Calculated properties

Cu$_{7}$Ag$_{2}$ (P$\bar{3}$1m, trigonal), +1.5% shear strain between [0001] and [1-100] by WC (remark: doubtful) => average DOS within approximately ±0.2 eV of the Fermi level 0.259 states/eV per atom
NbVN (P4/nmm, tetragonal) by BEEF-vdW => C$_{44}$ 117.5 GPa, Poisson's ratio ν$_{H}$ in the Hill approximation 0.264, longitudinal wave speed c$_{L}$ in a polycrystal 7.786 km/s, transverse sound velocity v$_{t}$ of the polycrystalline aggregate 4.407 km/s, Debye temperature (elastic) 641.0 K
Zr$_{8}$Ag$_{4}$Zn$_{3}$Hg (Immm, orthorhombic) by MACE-MPA-0 (machine-learned potential) => polycrystalline shear modulus in the Voigt-Reuss-Hill approximation 32.94 GPa, isotropic Young's modulus in the Voigt–Reuss–Hill (VRH) scheme 88.88 GPa, Poisson's ratio ν$_{H}$ in the Hill approximation 0.349, longitudinal wave speed c$_{L}$ in a polycrystal 4.173 km/s, transverse sound velocity v$_{t}$ of the polycrystalline aggregate 2.009 km/s, Debye temperature (elastic) 248.5 K
La$_{2}$CoIn$_{8}$ (P4/mmm, tetragonal) by SevenNet-l3i5 (machine-learned potential) => polycrystalline shear modulus in the Voigt-Reuss-Hill approximation 18.06 GPa, isotropic Young's modulus in the Voigt–Reuss–Hill (VRH) scheme 48.96 GPa, C$_{11}$ 82.69 GPa, C$_{12}$ 45.81 GPa, C$_{13}$ 44.10 GPa, C$_{33}$ 74.95 GPa
Fe$_{2}$VCSn (P4/mmm, tetragonal) by LAK (remark: not the ground state) => total magnetic moment per atom 0.98 μB per atom
GdCoPbSi$_{2}$ (Aem2, orthorhombic), at 5 GPa by DFT-HSE06 => total magnetic moment per atom 1.40 μB per atom
Mg$_{3}$Cd$_{2}$ZnS$_{6}$ (P$\bar{4}$m2, tetragonal) by BEEF-vdW => conduction-band effective mass 0.22 mₑ
Sr$_{2}$Ca$_{4}$SeTe$_{5}$ (C2/m, monoclinic), -2% uniaxial strain along [010] by DFT-HSE06 => volume per atom 32.7 Å3/atom
C$_{22}$H$_{18}$Cl$_{2}$N$_{2}$Pd (P$\bar{1}$, triclinic) by rVV10 => volume per atom 10.1 Å3/atom; vs observed: volume 10.53 Å³/atom (200 K, diffraction)
CrPd$_{3}$Au (C2/c, monoclinic), spins alternating (001) planes by DFT-r2SCAN => average DOS within approximately ±0.2 eV of the Fermi level 0.856 states/eV per atom, largest atomic spin magnetic moment 3.533 μ_B
NpSn3 (Pm-3m), +1.5% biaxial strain in the (001) plane by DFT (LDA) => average DOS within approximately ±0.4 eV of the Fermi level 1.729 states/eV per atom, largest atomic spin magnetic moment 3.644 μ_B, E$_{strained}$ − E$_{unstrained}$ 4.017 meV/atom, avg. in-plane stress (+ = tension) 1.654 GPa; vs observed: unstrained NpSn3 (AuCu3 type, Pm-3m): ordered moment 0.3 μB (for Np, Mössbauer resonance)
MAX-phase Ti$_{2}$AlN by DFT-HSE06 => volume per atom 12.9 Å3/atom
Ta₄MoRuC₂N₄ (Cm, No. 8), +1% biaxial strain in the (001) plane by DFT-r2SCAN => unit-cell edge length a 10.33 Å, b-axis lattice constant 5.871 Å, cell length c 5.363 Å, crystal density 11.86 g/cc, mean NN distance 2.047 Å, distance from ruthenium to the closest atom in its first coordination shell 2.044 Å
MoRuIrO$_{6}$ (P3m1, trigonal), -2.4% biaxial strain in the (0001) plane by DFT-PBEsol => calculated band gap 0.00 eV
Ca$_{3}$Sc$_{3}$Ge$_{2}$TaO$_{14}$ (P321, trigonal) by DFT-PBEsol => formation energy from the elements -2.96 eV per atom
In$_{4}$PAsSb$_{2}$ (Amm2, orthorhombic), at 1 GPa by MACE-MPA-0 (machine-learned potential) => volume per atom 31.4 Å3/atom